Calculated properties

Calculations on In2GaYN4 (space group Pm, #6) (uniaxial strain ε = -1% along [001]) with TASK yield a mean electron mass of 0.17 electron masses.

Calculations on TaW (space group Cmmm, #65) with PET-OMAD-S (machine-learned potential) yield a volume of 17 Å³ per atom.

When unstrained SiO2 (alpha-quartz, P3121) is measured, a = 4.913, c = 5.405 Å (powder XRD). When unstrained SiO2 (α-quartz (low quartz), P3121) is measured, the density is 2.65 g/cm³. With PBE, we obtain for α-quartz SiO2 ((0001)-plane biaxial strain: +1%) a lattice constant a of 5.080 Å, a lattice constant c of 5.506 Å, a density of 2.433 g/cm³, a mean distance to the nearest neighbour of 1.626 Å, a shortest distance from O to its first shell of neighbours of 1.626 Å and a longest distance from O to its first shell of neighbours of 1.628 Å.

Calculations on MnNiAlO4 (space group Imma, #74) with PBE+U yield a net moment of 0.9 μB per atom.

With PBE, we obtain for Li2MnF6 (space group P-31c, #163) (spin-polarized, FM) an energy of formation of -2.7 eV per atom.

Calculations on KLaZr2O6 (space group I-42m) (-1.2% biaxial strain in the (001) plane) with r²SCAN yield a mean electron mass of 1.41 electron masses.

With PBE+D3(BJ), we obtain for WMoO2S2 (space group P-6m2) (at 4 GPa) a lattice constant a of 2.951 Å, a lattice constant c of 10.79 Å, a density of 7.673 g/cm³, a mean distance to the nearest neighbour of 2.222 Å, a shortest distance from S to its first shell of neighbours of 2.368 Å and a longest distance from S to its first shell of neighbours of 2.368 Å.

In the lab, YZnPO (R-3m) shows a = 3.883 Å. With PBEsol, we obtain for YZnPO (space group R-3m, #166) a density of 5.213 g/cm³, a mean distance to the nearest neighbour of 2.295 Å, a lattice constant a of 3.848 Å, a lattice constant c of 29.99 Å and a mean distance from the Y site to its 4 nearest neighbours of 2.277 Å.

Calculations on TaNbS5 (space group Cm, #8) with PBEsol yield a mean distance from the S site to its first shell of neighbours of 2.425 Å.

With PBEsol, we obtain for BaCoPtAs2 (space group I-4m2, #119) (remark: not the ground state) an energy of formation of -0.6 eV per atom.

With PET-MAD-S 1.6 (machine-learned potential), we obtain for Ti4S3Se5 (space group P3m1) (remark: doubtful: it includes the strain energy of another functional's geometry) an energy of formation of -1.4 eV per atom.

With PBEsol, we obtain for Mg2CdZnO4 (space group P3m1, #156) ((11-20)-plane biaxial strain: -2%) (remark: without LO-TO splitting) a top optical phonon of 621 cm⁻¹.

In the lab, Ag2O (Pn-3m) shows a highest zone-centre phonon of 540 cm⁻¹ (powder, 300 K, far-infrared absorption). With PBEsol, we obtain for cuprite-type Ag2O (remark: without LO-TO splitting) a top optical phonon of 568 cm⁻¹.

Calculations on CsCdClI2 (space group Pmmm) with revTPSS yield a theoretical smallest direct gap of 1.946 eV.

Calculations on Li3AlH6 (space group R-3) with HSE06@PBE yield a theoretical smallest direct gap of 4.936 eV.

Calculations on Ba2BiNbO6 (space group P4/mmm, #123) with PET-OMat-S (machine-learned potential) yield a volume of 16 Å³ per atom.

With PBE, we obtain for Mg3Zn4S2Se5 (space group R3m) (+1.12% shear strain between [1-100] and [0001]) a mean distance to the nearest neighbour of 2.467 Å, a shortest distance from Se to its first shell of neighbours of 2.478 Å and a longest distance from Se to its first shell of neighbours of 2.597 Å.

Calculations on Ga7AlN2Sb6 (space group R3m) with HSE03 yield a theoretical band gap of 0.0 eV.

With LDA, we obtain for In7GaAs8 (space group Pm, #6) a lattice constant a of 7.332 Å, a lattice constant b of 4.230 Å, a lattice constant c of 14.04 Å, a density of 5.704 g/cm³, a mean distance to the nearest neighbour of 2.566 Å and a β of the conventional cell of 100.0 °.

With PBE, we obtain for NbMoGe2Si2 (space group F222, #22) (uniaxial strain ε = -0.75% along [100]) a density of states within about 0.2 eV of the Fermi level of 0.470 states/eV per atom, an energy relative to the unstrained cell of 0.810 meV/atom and a uniaxial stress, positive in tension of -2.208 GPa.

When ZnTe (P63mc) is measured, the band gap is 2.3 eV (nanostructure, micro-photoluminescence of single nanowires at room temperature). Calculations on wurtzite ZnTe (space group P6_3mc, #186) (at 2 GPa) with SCAN yield a theoretical smallest direct gap of 1.819 eV.

With optB88-vdW, we obtain for an atomically thin sheet of Sc2SeTe2 (uniaxial ΔL/L_0 = +1% along the in-plane direction orthogonal to a shortest lattice vector) a hole mass (harmonic mean over directions) of 0.192 m_e, an energy relative to the unstrained cell of 0.685 meV/atom and a uniaxial stress, positive in tension of 0.766 N/m.

Calculations on wurtzite CdSe with PBEsol+D3(BJ) yield a lowest optical phonon at the zone centre (negative if imaginary) of 26.01 cm⁻¹.

Calculations on TaRuSi (space group Ima2, #46) ((001)-plane biaxial strain: -1%) with r²SCAN yield a density of states within about 0.4 eV of the Fermi level of 0.644 states/eV per atom, an energy relative to the unstrained cell of 3.762 meV/atom and a mean in-plane stress, positive in tension of -4.077 GPa.

Experiment gives AlP (phase not stated) a band gap of 2.45 eV (approximate). With GW (G₀W₀@PBE), we obtain for wurtzite AlP (space group P6_3mc, #186) a theoretical band gap of 2.8 eV.

Calculations on TaNbRh6 (space group P4/mmm, #123) with PET-OMat-S (machine-learned potential) (remark: without LO-TO splitting) yield a top optical phonon of 214 cm⁻¹.

Calculations on InGaAlSb3 (space group P3m1, #156) with PBE yield a volume of 32 Å³ per atom.

Calculations on Ti2Pd3AlCl2 (space group I-4m2, #119) with PET-OMat-S (machine-learned potential) (remark: doubtful: it includes the strain energy of another functional's geometry) yield an energy of formation of -0.8 eV per atom.

With r²SCAN+rVV10, we obtain for In2NBr (space group P-6m2, #187) an energy of formation of -0.1 eV per atom.

Calculations on Ta2O5 (space group I4/mmm, #139) with PBE (remark: without LO-TO splitting) yield a top optical phonon of 1016 cm⁻¹.

Calculations on HfTi2TaSi4 (space group Pmmm, #47) with r²SCAN yield a density of 7.556 g/cm³, a mean distance to the nearest neighbour of 2.598 Å, a lattice constant a of 3.651 Å, a lattice constant b of 4.543 Å, a lattice constant c of 7.520 Å and a mean distance from the Ta site to its 10 nearest neighbours of 2.828 Å.

Experiment gives NaFeO2 (Pna21) a volume of 13.60 Å³/atom (diffraction). With PBE, we obtain for NaFeO2 (space group C2/m, #12) a volume of 11 Å³ per atom.